Simulation summary

CHGNet 0.3.0 (machine-learned potential) gives monoclinic ordered Si₀.₅Ge₀.₅O₂ (P2₁, monoclinic) (+1.5% biaxial strain in the (001) plane) a volume per atom of 16.4 Å³/atom. DFT (LDA) predicts that rhombohedral GeSi₂N₄ (R3m, rhombohedral) (at 2.5 GPa) has a change in cell volume of -0.835 %. DFT-PBEsol gives tetragonal ordered InP₀.₅As₀.₅ (P-4m2, tetragonal) a lattice parameter a of 4.232 Å, a lattice parameter c of 5.980 Å, a crystallographic density Dx of 5.203 g/cm³, a mean NN distance of 2.577 Å, a shortest As–neighbor distance in the first coordination shell of 2.620 Å and a longest As–neighbour distance in the first coordination sphere of 2.620 Å. DFT-PBEsol predicts that β-Ge₃N₄ (P6₃/m, hexagonal) (+2.25% uniaxial strain along [1-100], other dimensions held) has an E_strain of 5.605 meV per atom and a σ_uniaxial (tensile > 0) of 6.555 GPa. DFT-PBE gives tetragonal CsSn₂Cl₅ (I4/mcm, tetragonal) (+1% biaxial strain in the (001) plane) an out-of-plane strain ε⊥ for the (001) orientation of -0.745 %. PET-OMat-S (machine-learned potential) predicts that orthorhombic TiVO₄ (Imm2, orthorhombic) has a relative total energy (P2 phase taken as zero) of -69.59 meV per atom. DFT-PBEsol predicts that rhombohedral Nb₃Mo₃Al₂ (R32, rhombohedral) (+1% biaxial strain in the (0001) plane) has a D(E) averaged from about 0.2 eV below to about 0.2 eV above EF of 0.929 states/eV per atom, an E_strain of 2.731 meV per atom and an average in-plane stress (tensile positive) of 2.988 GPa. DFT-PBE predicts that cubic InAlO₃ (Pm-3m, cubic) has a crystallographic density Dx of 6.158 g/cm³, a mean NN distance of 2.010 Å, a lattice parameter a of 3.713 Å and a ⟨dNN⟩ (In site, 12-fold coordination) of 2.625 Å. CHGNet 0.3.0 (machine-learned potential) gives rhombohedral MgCdSTe (R3m, rhombohedral) (+1% biaxial strain in the (11-20) plane) a volume per atom of 29.3 Å³/atom. WC gives cubic TbN (Fm-3m, cubic) (remark: doubtful) a D(E) averaged from about 0.2 eV below to about 0.2 eV above EF of 0.819 states/eV per atom and an electron spin polarization in an energy window around EF of -82.08 %. GFN1-xTB (tight binding) gives monoclinic ordered WS₁.₅Se₀.₅ (Cm, monoclinic) (+2% biaxial strain in the (100) plane, other dimensions held) a theoretical minimum direct band gap of 1.853 eV. DFT-PBEsol predicts that a freestanding sheet of SnVS₄ has a D(E) averaged from about 0.2 eV below to about 0.2 eV above EF of 0.425 states/eV per atom, an electron spin polarization in an energy window around EF of 50.14 % and a largest local magnetic moment (spin contribution) of 0.623 Bohr magnetons. AM05 gives B2 MgAu a D(E) averaged from about 0.2 eV below to about 0.2 eV above EF of 0.269 states/eV per atom and an avg. Fermi velocity vF of 13.33 10⁵ m/s. In the lab, unstrained CaS (Fm-3m) shows a smallest direct gap of 5.3 eV. GW (G₀W₀@PBE) predicts that oldhamite (CaS) (+1.2% biaxial strain in the (111) plane) has a theoretical minimum direct band gap of 5.046 eV. DFT-PBE predicts that orthorhombic ordered Ge₀.₂₅Si₀.₇₅O₂ (Pmmm, orthorhombic) (+2.25% shear strain between [001] and [100]) (remark: without LO-TO splitting) has a maximum zone-center phonon frequency (no LO-TO splitting) of 890 cm^-1. PBE+D3(BJ) predicts that hexagonal LiVNBr (P-6m2, hexagonal) has a lattice parameter a of 3.017 Å, a lattice parameter c of 12.58 Å, a crystallographic density Dx of 5.084 g/cm³, a mean NN distance of 2.194 Å, a shortest V–neighbor distance in the first coordination shell of 2.103 Å and a longest V–neighbour distance in the first coordination sphere of 2.520 Å. SevenNet-0+D3(BJ) (machine-learned potential) predicts that trigonal Bi₅GaSe₄Te₅ (P3m1, trigonal) has an E_f of -0.31 eV per atom. DFT-PBEsol predicts that NaCuBr2 (R-3m) (remark: doubtful) has a hole effective mass (harmonic mean over directions) of 1.405 m0. Experimentally, unstrained ZnO (P63mc) has a Poisson's ratio of 0.34 and a transverse speed of sound of 2.945 km/s (300 K). Experimentally, unstrained ZnO (hexagonal, point group 6mm, P63mc) has a longitudinal speed of sound of 6400 m/s (single crystal, extensional mode). Experimentally, unstrained ZnO (wurtzite, P63mc) has a Debye temperature of 415.8 K (single crystal, 293 K, from elastic constants, ultrasonic pulse). DFT-PBEsol predicts that rhombohedral ZnO (R-3m, rhombohedral) (on the lattice of NiO) has an elastic stiffness coefficient c44 of 109.4 GPa, a Voigt-Reuss-Hill Poisson ratio ν_VRH of 0.355, a longitudinal wave velocity of the polycrystalline aggregate of 7.465 km s⁻¹, a transverse acoustic velocity vT in polycrystalline form of 3.539 km s⁻¹ and a Debye temperature from elastic wave velocities of 575.4 K. DFT-PBEsol predicts that monoclinic ZrTi₃Si₂Ge₂ (Pm, monoclinic) (-1.5% biaxial strain in the (001) plane) has a D(E) averaged from about 0.2 eV below to about 0.2 eV above EF of 0.377 states/eV per atom, an E_strain of 6.307 meV per atom and an average in-plane stress (tensile positive) of -3.925 GPa. Measurements on InTe (Fm-3m) at ambient pressure find a volume of 29.22 Å³/atom (diffraction). DFT-PBE predicts that NaCl-type InTe (at 6 GPa) has a volume per atom of 27.7 Å³/atom. DFT (LDA) predicts that monoclinic ordered NbAs₀.₂₅P₀.₇₅ (Cm, monoclinic) (+2% biaxial strain in the (001) plane) has a lattice parameter a of 12.02 Å, a b-axis length of 3.384 Å, a lattice parameter c of 6.591 Å, a crystallographic density Dx of 6.977 g/cm³, a mean NN distance of 2.533 Å and a shortest P–neighbor distance in the first coordination shell of 2.522 Å. Experiment gives KNbO3 (R3m) a highest zone-centre phonon of 600 cm⁻¹ (A1(TO) frequency). DFT (LDA) gives rhombohedral KNbO₃ (remark: without LO-TO splitting) a maximum zone-center phonon frequency (no LO-TO splitting) of 563 cm^-1. HSE03 predicts that orthorhombic Zr₃Sn₃N₈ (Imm2, orthorhombic) has a theoretical E_gap of 1.77 eV. DFT (r2SCAN) gives chalcopyrite AgAlTe₂ (+3% uniaxial strain along [100]) an E_strain of 2.837 meV per atom and a σ_uniaxial (tensile > 0) of 1.015 GPa. When BN (hexagonal layered, P63/mmc) is measured, the smallest direct gap is 6.36 eV (film, 300 K, photocurrent excitation spectroscopy). DFT (LDA) predicts that h-BN (+1.5% uniaxial strain along [0001]) has a theoretical minimum direct band gap of 3.482 eV. GFN1-xTB (tight binding) gives trigonal WSSe (P3m1, trigonal) a hole effective mass (harmonic mean over directions) of 0.772 m0. DFT-PBEsol predicts that trigonal SnSi₂Ge₃ (P3m1, trigonal) (at 2 GPa) has a change in cell volume of -2.734 %. In experiments on ReO3 (Pm-3m), the formation enthalpy is -605 kJ/mol. DFT (r2SCAN) gives cubic ReO₃ an E_f of -1.66 eV per atom. DFT-PBEsol predicts that rhombohedral Sb₂FeGaO₆ (R3, rhombohedral) (-1% biaxial strain in the (0001) plane) (remark: doubtful: the k-points may have missed a band edge, or a crossing of bands) has a hole effective mass (harmonic mean over directions) of 2.023 m0. PET-MAD-S 1.6 (machine-learned potential) predicts that HfN (F-43m) (-1.2% biaxial strain in the (001) plane) has an E_strain of 3.095 meV per atom and an average in-plane stress (tensile positive) of -2.890 GPa. rev-vdW-DF2 predicts that tetragonal CdSnO₂ (P4mm, tetragonal) has a volume per atom of 17.4 Å³/atom.